With r²SCAN, we obtain for the (010) surface of Na4Zn3S5 in Pnma a surface energy of 0.56 J/m².

Calculations on SiO2 in R-3c with HSE06 yield a calculated least direct gap of 7.74 eV. Experimentally, SiO2 (P42/mnm) has an optical gap of 8.75 eV (single crystal, 290 K, optical absorption threshold).

Calculations on In6Rh5Li in No. 59 with HSE06 yield a calculated band gap of 0.00 eV.

Calculations on MgBi2Ca4Sr2SiO6 in No. 63 with HSE06 yield a calculated band gap of 1.75 eV.

Calculations on Ti3B2N2 in No. 166 with r²SCAN yield a shear modulus of 226 GPa and a Young's modulus of 534 GPa.

With r²SCAN, we obtain for HfCdBa2O5 in No. 25 a density of 7.19 g/cm³, an energy above competing phases of 64 meV/atom and a cohesive energy of 5.74 eV/atom.

Calculations on the (110) surface of Ca2Li3PN4 in No. 12 with r²SCAN yield an ionization potential of 2.84 eV.

With r²SCAN, we obtain for the (0001) surface of TaLiN2 in No. 166 an ionization potential of 3.25 eV.

Calculations on Mg2Sr6Sb2Te5 in No. 166 with HSE06 yield a calculated least direct gap of 2.38 eV and a calculated band gap with spin-orbit coupling of 1.54 eV.

Calculations on ScNbC2 in I41/amd with r²SCAN yield a volume of 11.7 Å³ per atom.

Calculations on Ga4SbAsP2 in I-4 with r2SCAN+rVV10 yield a formation energy of -0.39 eV per atom.

Calculations on OsBeSi in Ama2 with r²SCAN yield a shear modulus of 188 GPa and a Young's modulus of 453 GPa.